DFT results

Within DFT-PBEsol, the (11-20) surface of Ti4C3N (R-3m) (7.6 Å film) is found to have a work function of 3.9 eV. WC-type NbN was studied in WC, where its density of states within about 0.2 eV of the Fermi level equals 0.117 states/eV per atom. A freestanding sheet of CdI2-type MgI2 (2L) was studied in DFT (LDA), where its ionization energy equals 6.3 eV. Cu2In2HfSnO8 (Imm2) was studied in DFT-r2SCAN, where its density of states within about 0.4 eV of the Fermi level equals 0.221 states/eV per atom, its spin polarisation near the Fermi level equals -64.61 % and its largest spin moment on one atom equals 0.166 μB. Within LAK, the neutral Ta self-interstitial in Hf3TaTi4Si8 (Pm) (32-atom cell, chemical potentials of the pure elements) (remark: doubtful: it includes the strain energy of another functional's geometry) is found to have a formation energy of 6.6 eV. Within WC, Te at the I position in NaI (Fm-3m) (6.25% Te doping) is found to have a net spin moment of the cell of 1 μB and a largest spin moment on one atom of 0.678 μB. A freestanding sheet of ordered Sb2S1.5Te1.5 (Cm) (layer number N = 1) was studied in PBE+D3(BJ), where its mean distance to the nearest neighbour equals 2.754 Å, its height between the outermost atoms equals 7.342 Å, its lattice constant a equals 4.058 Å and its lattice constant b equals 7.017 Å. Within DFT (LDA), a sheet of graphite (C) (P63/mmc) (1 layer) (remark: doubtful) is found to have a work function of 4.5 eV. When C (graphene, P63/mmc) is measured, the work function is 4.6 eV (monolayer). Within DFT-PBEsol, a (11-20)-oriented surface of ZnSiAsSb (R3m) (d_slab = 8.2 Å) is found to have a surface energy of 0.6 J/m². Within DFT-PBE, Te at the As position (site 5 of 5) in Ga2Al4PAs5 (P3m1) (1 out of 15) (remark: doubtful: it includes the strain energy of another functional's geometry) is found to have a substitution energy of 1.0 eV. Within rev-vdW-DF2, Zr substituting for Sc in ScNb3Re2 (Cm) (1 in 6) is found to have a density of states within about 0.4 eV of the Fermi level of 0.581 states/eV per atom. Within DFT-PBEsol, rock-salt PbSe (Fm-3m) is found to have a volume of 28 Å³ per atom. Experimentally, it has a volume of 28.45 Å³/atom (120 K, diffraction). ordered HgTe0.5Se0.5 (P-4m2) was studied in Stillinger-Weber (force field), where its bulk modulus equals 46 GPa. BaZnOSe (Pm) was studied in DFT-PBE, where its volume equals 23 Å³ per atom. Within DFT-PBEsol, the (11-20) surface of delafossite CuInO2 (R-3m) (5.0 Å film) is found to have a mean distance to the nearest neighbour of 1.883 Å, a distance between the film's outermost nuclei of 3.250 Å and a shortest distance between two atoms of 1.788 Å. ordered InP0.5As0.5 (P-4m2) was studied in GFN1-xTB (tight binding), where its elastic constant C44 equals 23.73 GPa, its Poisson's ratio (Hill average) equals 0.357, its longitudinal speed of sound in a polycrystal equals 4.087 km/s, its transverse speed of sound in a polycrystal equals 1.926 km/s and its elastic Debye temperature equals 214.5 K. GeSb2SeTe3 (R3m) was studied in rev-vdW-DF2, where its lattice constant a equals 4.220 Å and its lattice constant c equals 40.72 Å. The (001) surface of PdCu3As2 (P-4m2) (5.9 Å film) was studied in DFT (LDA), where its work function equals 5.1 eV. A (110)-oriented surface of chalcopyrite CaGeN2 (d_slab = 3.8 Å) was studied in PBEsol+D3(BJ) (remark: doubtful: it includes the strain energy of another functional's geometry), where its surface energy equals 1.8 J/m². A sheet of α-GeSe (Pnma) (2 layers) was studied in rev-vdW-DF2, where its mean distance to the nearest neighbour equals 2.558 Å, its height between the outermost atoms equals 8.144 Å and its mean spacing of the layers equals 5.553 Å. A freestanding sheet of ordered GaTe0.5Se0.5 (R3m) (layer number N = 1) was studied in r²SCAN+D3(BJ) (remark: doubtful), where its electron affinity equals 4.0 eV. Within vdW-DF-C09, r-BN (R3m) is found to have a calculated band gap of 3.8 eV. When BN (R3m) is measured, the optical gap is 5.95 eV (3-layer polytype, 8 K, micro-photoluminescence). Within PET-MAD-S 1.6 (machine-learned potential), ordered Sn0.25Si0.25Ge0.5 (P3m1) is found to have a formation energy of 0.1 eV per atom. Pt2Mo-type VNi2 was studied in MACE-MPA-0 (machine-learned potential), where its volume equals 12 Å³ per atom. In experiments on VNi2 (Immm), the volume is 11.57 Å³/atom (diffraction).